formula; space group; lab value; functional; remark; result
Ga7Pt4Y3; C2/m; -; r2SCAN meta-GGA; -; formation energy -0.96 eV per atom
C18H13AuFP; P-1; -; r2SCAN+rVV10; -; electron effective mass 2.50 electron masses
beta-Cl4Th; -; -; HSE06 hybrid DFT; -; "computed least direct gap 5.39 eV; computed band gap with spin-orbit coupling 5.31 eV; computed least direct gap with spin-orbit coupling 5.40 eV"
CuLaZr; Cmcm; -; r2SCAN meta-GGA; -; "mean Bader charge (La) 1.06 e; mean Bader charge (Zr) 0.38 e; mean Bader charge (Cu) -1.44 e"
Fe4SnTi; F-43m; -; r2SCAN meta-GGA; -; "magnetisation 1.14 T; spin polarisation at Fermi level 15 %"
MnNpTe3Tl; P2_1/m; -; r2SCAN+rVV10; -; "computed least direct gap 0.96 eV; computed band gap with spin-orbit coupling 0.51 eV"
SbZr; P6_3/mmc; -; r2SCAN+rVV10; -; "unscreened plasma energy of free electrons 3.35 eV; least unscreened plasma energy over polarisations 2.70 eV; lowest plasmon 16.98 eV; sunlight absorbed by an opaque piece 52 %; daylight through a 10 nm film 29 %; width of hyperbolic range 0.00 eV"
Ni2Si; P4/nmm; Ni2Si (P63/mmc): volume = 10.22 Å³/atom (diffraction); r2SCAN meta-GGA; -; volume 11.2 Å³ per atom
ErTl; Pm-3m; -; r2SCAN meta-GGA; -; states at Fermi level with spin-orbit coupling 0.72 per eV per atom
CGaTi3; C2/m; -; r2SCAN meta-GGA; -; "states at the Fermi level per eV per atom of its element (Ti 3d) 0.96; states at the Fermi level per eV per atom of its element (Ga 4s) 0.010; states at the Fermi level per eV per atom of its element (Ga 4p) 0.17; states at the Fermi level per eV per atom of its element (C 2p) 0.068"
Al2Pt3; I4/mmm; -; r2SCAN meta-GGA; -; "unscreened plasma energy of free electrons 6.88 eV; least unscreened plasma energy over polarisations 5.46 eV; lowest plasmon 19.35 eV; plasmonic quality −ε1/ε2 at 633 nm 0.79; sunlight absorbed by an opaque piece 34 %; daylight through a 10 nm film 43 %"
Pr5Sn3; P6_3/mcm; -; r2SCAN meta-GGA; metallic, and in good metals electrons carry most of the heat; "bulk over shear modulus 1.63; longitudinal sound speed 3.81 km/s; transverse sound speed 2.21 km/s; mean sound speed 2.46 km/s; Debye temperature 228 K; minimum lattice thermal conductivity 0.45 W/(m K)"
Br8CoNa3Tl3; R-3m; -; r2SCAN+U+rVV10; -; "electron density of states mass 13 m_e; effective density of conduction states at 300 K 1.1e+21 per cm³; distance to the next conduction band of its spin 0.34 eV; hole mass 0.78 m_e; hole density of states mass 1.1 m_e; effective density of valence states at 300 K 3e+19 per cm³"
GaIr2Mg8; C2/m; -; r2SCAN meta-GGA; -; "shear modulus 27.7 GPa; Young's modulus 72.6 GPa; Poisson ratio 0.31; density 5.37 g/cm³; hydrostatic bulk modulus 63.3 GPa; universal anisotropy index 2.9"
CaF8Mn2Pb; Cmmm; -; r2SCAN+U; -; computed band gap 4.20 eV
AgBi2CuSe4; Pmn21; -; HSE06 hybrid DFT; -; "computed least direct gap 1.25 eV; computed band gap with spin-orbit coupling 0.70 eV; computed least direct gap with spin-orbit coupling 0.98 eV"
Ba6Mn5OS15; C222_1; -; r2SCAN meta-GGA; -; "nearest neighbours (Mn–O) 1.84 Å; nearest neighbours (Mn–S) 2.29 Å; nearest neighbours (Ba–S) 3.11 Å"
Pd5ZnAs; P4/mmm; -; r2SCAN meta-GGA; -; "electrons per atom (filled shells, As 4p) 3.4; band centre from the Fermi level (filled shells, As 4p) -4.73 eV"
ZnGa2TeO6; C2/c; -; r2SCAN meta-GGA; -; elastic constant (C46) 5.5 GPa
CoNiRhTi; Pmmm; -; r2SCAN meta-GGA; -; "magnetisation 0.39 T; spin polarisation at Fermi level -54 %"
Al4Co2HfSc; Amm2; -; r2SCAN meta-GGA; -; states at the Fermi level 0.60 per eV per atom
RbCrSnO4; Pm; -; r2SCAN+U; -; volume 15.6 Å³ per atom
AgInMg; P-6m2; -; r2SCAN meta-GGA; -; "electrons per atom (filled shells, Ag 4d) 9.8; band centre from the Fermi level (filled shells, Ag 4d) -5.45 eV; electrons per atom (filled shells, In 5s) 1.4; band centre from the Fermi level (filled shells, In 5s) -5.98 eV; electrons per atom (filled shells, In 5p) 3.0; band centre from the Fermi level (filled shells, In 5p) -3.06 eV"
CsF4PdRb; Pmmm; -; r2SCAN shifted to the HSE06 gap; -; "onset of direct absorption at 1 per μm 6.72 eV; computed onset above band gap 2.74 eV; onset of direct absorption at 10 per μm 6.89 eV; direct absorption at 589 nm 0.00 per μm; efficiency of an ideal solar cell 0.5 μm thick by direct absorption 0.0 %"